Q: What does r²SCAN give for a (101) slab of Mo7WZr4O32 (P1, #1)?
A: The surface energy is 0.7 J/m2.

Task: estimate the HSE result for Zn3MgTe4 (P-43m, #215).
Answer: calculated band gap 2.3 eV
In experiments on Zn3MgTe4 (alloy, F-43m), the band gap is 2.4 eV (UV-vis-NIR transmittance).

Task: estimate the r²SCAN result for double hexagonal close-packed La.
Answer: density 6.19 g/cm³, energy above competing phases 0 meV/atom, cohesive energy 3.93 eV/atom and states at Fermi level 1.63 per eV per atom
In the lab, it shows a density of 6.15 g/cm³ (at STP) and a cohesive energy of 4.47 eV per atom (0 K).

Q: What does r2SCAN+rVV10 give for Pr2InTe (R-3m)?
A: The formation energy is -1.1 eV/atom.